Calculated properties

compound & space group & case & theory & volume [Å³ per atom] & experimental value \\
\hline
BiSb$_3$S$_4$F$_4$ & Pm, No. 6 & - & rVV10 & 19.3 & - \\
Cu2SiO3 & Imm2 & - & DFT-PBEsol & 10.6 & - \\
Ba2Au4ZnGaIn2 & C222 & +2% biaxial strain in the (001) plane & optB88-vdW & 26.0 & - \\
In3GaAs4 & Pmm2 & - & DFT-PBEsol & 26.7 & - \\
PbO$_2$ & I4$_1$/amd, No. 141 & - & DFT-PBEsol & 16.1 & PbO2 (P42/mnm): volume 13.88 Å³/atom (diffraction) \\
NaBrF$_2$ & P6$_3$/mmc, No. 194 & - & r2SCAN+D3(BJ) & 17.7 & - \\
Hg$_3$SeTe$_2$ & P-4m2, No. 115 & - & DFT-r2SCAN & 33.5 & - \\
S & Cmme & - & DFT (LDA) & 22.0 & S (Fddd): volume 25.32 Å³/atom (diffraction) \\
LaOBr & P4/nmm, No. 129 & P = 1 GPa & LDA+SOC & 19.7 & LaOBr (P4/nmm) at ambient pressure: volume 21.07 Å³/atom (diffraction) \\
kesterite SnCdCu$_2$S$_4$ & - & - & DFT-PBEsol & 20.7 & - \\
WNbSe$_4$ & Cm, No. 8 & - & rVV10 & 22.1 & - \\
Al$_4$CuAg & P3m1, No. 156 & - & vdW-DF-C09 & 15.6 & - \\
GaAg$_2$Sr & R-3m, No. 166 & - & DFT-HSE06 & 25.1 & - \\
ordered Cs$_{1.5}$K$_{0.5}$AuAs$_{0.5}$P$_{0.5}$ & Pm, No. 6 & - & DFT-PBEsol & 32.9 & - \\
Mo5GeSi4 & P4/mmm & - & DFT-PBEsol & 14.0 & - \\
BiAuCaSr & F-43m, No. 216 & - & PET-OMAD-S (machine-learned potential) & 28.2 & - \\
ordered Zr$_2$Ge$_{0.5}$Si$_{0.5}$ & I422, No. 97 & (100) in-plane biaxial strain of -1.5% & DFT-HSE06 & 19.2 & - \\
AlB$_3$N$_4$ & P-4m2, No. 115 & P = 6 GPa & DFT-r2SCAN & 6.8 & - \\
Cs2Sb2STe3 & P1 & - & DFT-PBEsol & 41.7 & - \\
AgInTe2 & R3m & - & DFT-PBEsol & 33.1 & AgInTe2 (I-42d): volume 33.02 Å³/atom (diffraction) \\
B4 MgSe & - & (0001) in-plane biaxial strain of +2% & r2SCAN+D3(BJ)-ATM & 26.5 & - \\
Zn$_3$VNb$_2$Ti$_6$ & Cmmm, No. 65 & (001) in-plane biaxial strain of +1.2% & SOGGA11 & 17.1 & - \\
Fe3Zn & P4/mmm & - & DFT-HSE06 & 13.0 & - \\
CuBaBSe$_3$ & C2/m, No. 12 & P = 6 GPa & SG4 & 20.3 & - \\
ordered W$_{0.5}$Mo$_{0.5}$S$_{1.75}$Se$_{0.25}$ & P3m1, No. 156 & (0001) in-plane biaxial strain of -1.5% & PET-OMAD-S+D3(BJ) (machine-learned potential) & 16.3 & - \\
GaPtTiLi & F-43m, No. 216 & - & DFT (LDA) & 13.6 & - \\
ordered K$_{0.5}$Na$_{0.5}$Mg$_{0.25}$Zn$_{0.75}$P & Fmm2, No. 42 & +3% axial strain in the [100] direction & GAM & 22.6 & - \\
Mo$_5$TiGe$_2$ & P-4m2, No. 115 & - & DFT-r2SCAN & 15.0 & - \\
In$_2$BaTeSe$_3$ & C2, No. 5 & (100) in-plane biaxial strain of -1% & DFT-PBEsol & 31.4 & - \\
Au$_2$Ag$_2$La & Immm, No. 71 & - & DFT-r2SCAN & 21.7 & - \\
zinc blende ZnS & - & -3% axial strain in the [001] direction & PET-OMat-S (machine-learned potential) & 20.0 & unstrained ZnS (F-43m): volume 19.78 Å³/atom (diffraction) \\
LaIrPoO6 & P312 & - & DFT-HSE06 & 14.5 & - \\